First-principles data

[revPBE] hafnium copper germanide (HfCuGe) (I4/mmm): DOS near E_F (about ±0.2 eV) = 0.268 states/eV per atom
[DFT (PBEsol)] GePd2Si (Pmn2_1), (100) surface plane, slab thickness = 5.2 Å: DOS near E_F (about ±0.2 eV) = 0.378 states/eV per atom
[DFT (PBEsol)] CoNi3 intermetallic (I4/mmm): DOS near E_F (about ±0.2 eV) = 1.281 states/eV per atom, avg. Fermi velocity v_F = 2.569 10⁵ m/s, spin polarization near the Fermi level = -74.77 %, largest local spin magnetic moment μ_spin = 1.689 μB; vs experimental value: CoNi3 (alloy, Fm-3m): ordered moment = 1.9 μB (for Co, neutron diffuse scattering)
[optB86b-vdW] ThCd3 intermetallic (P6_3/mmc): DOS near E_F (about ±0.2 eV) = 0.553 states/eV per atom
[DFT (PBE)] NiIn4 intermetallic (Ccce): DOS near E_F (about ±0.2 eV) = 0.495 states/eV per atom
[LDA (VWN)+SOC] platinum telluride (PtTe) (R-3m), freestanding sheet, 2L: DOS near E_F (about ±0.2 eV) = 0.476 states/eV per atom
[DFT (PBE)] MnNiAl intermetallic (P6_3/mmc), (11-20) surface plane, slab thickness = 6.2 Å: DOS near E_F (about ±0.2 eV) = 0.933 states/eV per atom, spin polarization near the Fermi level = -47.28 %, largest local spin magnetic moment μ_spin = 3.319 μB
[r2SCAN meta-GGA] L12 FePd3: DOS near E_F (about ±0.2 eV) = 0.625 states/eV per atom, avg. Fermi velocity v_F = 3.837 10⁵ m/s, spin polarization near the Fermi level = -48.92 %, largest local spin magnetic moment μ_spin = 3.520 μB; vs experimental value: ordered moment = 3.1 μB (ordered, for Fe)
[DFT (PBE)] titanium vanadium germanide (TiVGe2) (Imm2), (100) surface plane, slab thickness = 8.0 Å: DOS near E_F (about ±0.2 eV) = 0.814 states/eV per atom
[DFT-LDA] Zr2SiGe (P21/m), (010) surface, 7.7 Å film: DOS near E_F (about ±0.2 eV) = 0.521 states/eV per atom
[r2SCAN meta-GGA] iridium germanide (IrGe) (Pnma), (010) surface plane, slab thickness = 7.1 Å: DOS near E_F (about ±0.2 eV) = 0.472 states/eV per atom
[DFT (PBEsol)] WP (I41md), (110) surface, 4.5 Å film: DOS near E_F (about ±0.2 eV) = 0.618 states/eV per atom
[DFT (PBEsol)] MgAg intermetallic (R-3m), (10-10) surface plane, slab thickness = 3.5 Å (remark: doubtful): DOS near E_F (about ±0.2 eV) = 0.365 states/eV per atom
[DFT (PBEsol)] ZrTa2C3 (P-3m1), (10-10) surface, 8.3 Å film: DOS near E_F (about ±0.2 eV) = 0.339 states/eV per atom
[r²SCAN+SOC] cuprostibite (Cu2Sb), (001) surface plane, slab thickness = 6.1 Å: DOS near E_F (about ±0.2 eV) = 0.347 states/eV per atom
[DFT-LDA] CuZn intermetallic, (110)-cut slab, approx. thickness 8 Å, Ni instead of the outermost Cu: DOS near E_F (about ±0.2 eV) = 0.499 states/eV per atom
[DFT (PBE)] palladium platinum telluride (PdPtTe2) (C2/m), (001) surface plane, slab thickness = 13.6 Å: DOS near E_F (about ±0.2 eV) = 0.644 states/eV per atom
[optB88-vdW] MoRuN2 (P63/mmc), (11-20) surface, 7.1 Å film: DOS near E_F (about ±0.2 eV) = 0.578 states/eV per atom
[r²SCAN+SOC] GeSi5W3 (Fmm2), (100) surface plane, slab thickness = 4.6 Å: DOS near E_F (about ±0.2 eV) = 0.663 states/eV per atom
[DFT (PBE)] tungsten molybdenum silicide (W2MoSi6) (Fmmm), (010) surface plane, slab thickness = 3.9 Å: DOS near E_F (about ±0.2 eV) = 1.124 states/eV per atom
[RPBE] tetragonal MoO2, (001) surface plane, slab thickness = 4.7 Å (remark: doubtful: the cells may differ in a second way, such as a distortion that only some of them made, so their differences needn't come from the stated change): DOS near E_F (about ±0.2 eV) = 0.321 states/eV per atom, largest local spin magnetic moment μ_spin = 0.057 μB
[PW91] HfN (P63/mmc), (10-10) surface, 10.9 Å film: DOS near E_F (about ±0.2 eV) = 0.384 states/eV per atom
[DFT-LDA] ClNTi2 (P-6m2): DOS near E_F (about ±0.2 eV) = 0.498 states/eV per atom, avg. Fermi velocity v_F = 2.733 10⁵ m/s
[DFT (PBEsol)] Cd2Al5 intermetallic (I4/mmm), (100) surface plane, slab thickness = 5.9 Å (remark: doubtful): DOS near E_F (about ±0.2 eV) = 0.384 states/eV per atom